We ran PET-OMAD-S (machine-learned potential) on SbAl3As4 in P3m1 (remark: without LO-TO splitting) and found that its highest zone-center phonon frequency is 363 cm⁻¹.
We ran PBEsol on VTa4C2N3 in P3m1 (remark: without LO-TO splitting) and found that its highest zone-center phonon frequency is 698 cm⁻¹.
When MnIrGa in I4mm (on the lattice of MnCoGa) is calculated with PET-OMat-S (machine-learned potential) (remark: without LO-TO splitting), the highest zone-center phonon frequency is 278 cm⁻¹.
When PN2F5 in P1 is calculated with HSE06+D3(BJ) (remark: without LO-TO splitting), the highest zone-center phonon frequency is 2473 cm⁻¹.
When Rb4HCl2Br in P2/m (ε_[100] = +0.5%, uniaxial) is calculated with PET-OMAD-S (machine-learned potential) (remark: without LO-TO splitting), the highest zone-center phonon frequency is 454 cm⁻¹.
When NbLu2NaO6 in R3 is calculated with HSE06 (remark: without LO-TO splitting), the highest zone-center phonon frequency is 718 cm⁻¹.
We ran vdW-DF3-opt1 on N in C2221 (remark: without LO-TO splitting) and found that its highest zone-center phonon frequency is 2371 cm⁻¹. Measurements on N2 (Pa-3) find a highest zone-centre phonon of 2328 cm⁻¹ (Raman).
When NiMnTaTi in F-43m ((001) in-plane biaxial strain of +0.5%) is calculated with PBEsol (remark: without LO-TO splitting), the highest zone-center phonon frequency is 261 cm⁻¹.
We ran PBEsol on Ni5Mn in Cmmm (remark: without LO-TO splitting) and found that its highest zone-center phonon frequency is 292 cm⁻¹.
We ran PBEsol on FeMn2CrZr2 in C2/m (remark: doubtful; without LO-TO splitting) and found that its highest zone-center phonon frequency is 334 cm⁻¹.
When Al2Cu3Ag2 in C2/m (ε_[001] = -1%, uniaxial) is calculated with PET-MAD-S 1.6 (machine-learned potential) (remark: without LO-TO splitting), the highest zone-center phonon frequency is 289 cm⁻¹.
When PSeCl in P3m1 (with the lattice vectors of AsSeCl) is calculated with LDA (remark: without LO-TO splitting), the highest zone-center phonon frequency is 360 cm⁻¹.
When strontium carbonate (SrCO3) in R3m (uniaxial [1-100] strain of +2%, laterally clamped) is calculated with r²SCAN+D3(BJ)-ATM (remark: without LO-TO splitting), the highest zone-center phonon frequency is 1437 cm⁻¹. When unstrained SrCO3 (Pnma) is measured, the highest zone-centre phonon is 1546 cm⁻¹ (298 K, Raman spectroscopy).
We ran PBEsol on Ir5Pt3 in P4/mmm (remark: without LO-TO splitting) and found that its highest zone-center phonon frequency is 201 cm⁻¹.
When PdRb2F2Br2 in Pmm2 (with the lattice vectors of Rb2PdF2Cl2) is calculated with r2SCAN (remark: without LO-TO splitting), the highest zone-center phonon frequency is 429 cm⁻¹.
When ordered In0.5Ga0.5As in R3m is calculated with PET-OMat-S (machine-learned potential) (remark: without LO-TO splitting), the highest zone-center phonon frequency is 242 cm⁻¹.